{"formula": "HgSb4S8", "sg": "C2/c", "case": "lattice parameters and atomic positions from r2SCAN+rVV10", "xc": "r2SCAN0", "calculated band gap Eg [eV]": 2.52, "observed": "band gap = 1.68 eV"}
{"formula": "CsInCl3", "sg": "I4/m", "xc": "MS2", "calculated band gap Eg [eV]": 2.19, "observed": "optical gap = 3.0 eV (charge-ordered distorted double perovskite, 300 K, optical absorbance)"}
{"formula": "geikielite (MgTiO3)", "case": "with r2SCAN cell and atomic positions", "xc": "r2SCAN's gap plus its shift to 300 K, by r2SCAN's harmonic phonons, and in part a learned potential's expansion of a structure that it relaxed and DFT didn't", "calculated band gap Eg [eV]": 3.14, "observed": "band gap = 3.7 eV (geikielite)"}
{"formula": "Li2EuGeS4", "sg": "I-42m", "xc": "HSEsol", "calculated band gap Eg [eV]": 2.00, "observed": "band gap = 2.54 eV"}
{"formula": "CsTbCdSe3", "sg": "Cmcm", "case": "lattice parameters and atomic positions from r2SCAN+rVV10", "xc": "PBEsol-1/2", "remark": "4f levels left out", "calculated band gap Eg [eV]": 3.47, "observed": "band gap = 2.6 eV (single crystal, (001) face)"}
{"formula": "Li2PbGeS4", "sg": "I-42m", "case": "on the r2SCAN structure", "xc": "an optimally tuned hybrid with spin-orbit coupling", "calculated band gap Eg [eV]": 2.44, "observed": "band gap = 2.41 eV (tetragonal)"}
{"formula": "CsCu2I3", "sg": "Cmcm", "case": "lattice parameters and atomic positions from r2SCAN+rVV10", "xc": "DD-r2SCANH with spin-orbit coupling", "calculated band gap Eg [eV]": 4.04}
{"formula": "NaAsS2", "sg": "P2_1/c", "case": "with r2SCAN cell and atomic positions", "xc": "mTASK", "calculated band gap Eg [eV]": 2.20, "observed": "band gap = 2.23 eV"}
{"formula": "Sr2(VO)3(SeO3)5", "sg": "Pnma", "case": "r2SCAN+U relaxed structure", "xc": "CAM-B3LYP", "calculated band gap Eg [eV]": 7.48}
{"formula": "Tl2Hg3Te4", "sg": "C2/c", "case": "lattice parameters and atomic positions from r2SCAN+rVV10", "xc": "TASK", "calculated band gap Eg [eV]": 1.33, "observed": "optical gap = 0.9 eV (at an unstated temperature)"}
{"formula": "K4Ge(P2S6)2", "sg": "C2/c", "case": "lattice parameters and atomic positions from r2SCAN+rVV10", "xc": "hybrid DFT (HSE06)", "calculated band gap Eg [eV]": 3.16, "observed": "K4Ge(P2S6)2 (monoclinic): band gap = 3.0 eV (single crystal)"}
{"formula": "MgO", "xc": "RPBE", "calculated band gap Eg [eV]": 4.29, "observed": "band gap = 7.8 eV (magnesia)"}
{"formula": "TlGaTe2", "sg": "I4/mcm", "xc": "optB88-vdW", "calculated band gap Eg [eV]": 0.34, "observed": "band gap = 0.84 eV (thermal gap from electrical transport)"}
{"formula": "Bi2WO6", "sg": "Pca2_1", "xc": "rVV10", "calculated band gap Eg [eV]": 2.10}
{"formula": "KAg2PS4", "sg": "I-42m", "xc": "B3LYP", "calculated band gap Eg [eV]": 2.68, "observed": "band gap = 2.92 eV (powder, optical absorption edge)"}
{"formula": "skutterudite CeRu4P12", "case": "with r2SCAN cell and atomic positions", "xc": "LC-ωPBE", "calculated band gap Eg [eV]": 3.42, "observed": "optical gap = 0.2 eV (filled skutterudite, optical)"}
{"formula": "inverse spinel CuFe2O4", "sg": "Imma", "xc": "HSE06+D3", "remark": "D3 may have made this false", "calculated band gap Eg [eV]": 2.59}
{"formula": "triclinic CuWO4", "sg": "P-1", "case": "on the r2SCAN+U structure", "xc": "G0W0@r2SCAN+U", "calculated band gap Eg [eV]": 3.58, "observed": "band gap = 2.3 eV (triclinic, wolframite-related, 300 K, optical absorption)"}
{"formula": "CoF2", "sg": "P42/mnm", "xc": "HSE06+D3", "remark": "D3 may have made this false", "calculated band gap Eg [eV]": 5.01}
{"formula": "LiI", "sg": "Fm-3m", "xc": "SCAN", "calculated band gap Eg [eV]": 5.01, "observed": "band gap = 6.1 eV (rock salt, mostly low-temperature values)"}
{"formula": "FeSi-type OsSi", "sg": "P2_13", "xc": "r2SCAN0", "calculated band gap Eg [eV]": 1.91, "observed": "band gap = 0.34 eV (direct)"}
{"formula": "CrF2", "sg": "P2_1/c", "xc": "HSE06+D3", "remark": "D3 may have made this false", "calculated band gap Eg [eV]": 3.88}
{"formula": "cubic BaSnO3", "xc": "PBE0", "calculated band gap Eg [eV]": 3.33, "observed": "band gap = 3.1 eV (perovskite)"}
{"formula": "Na2Ga2GeS6", "sg": "Fdd2", "xc": "r2SCAN+rVV10", "calculated band gap Eg [eV]": 3.24, "observed": "band gap = 3.29 eV (orthorhombic)"}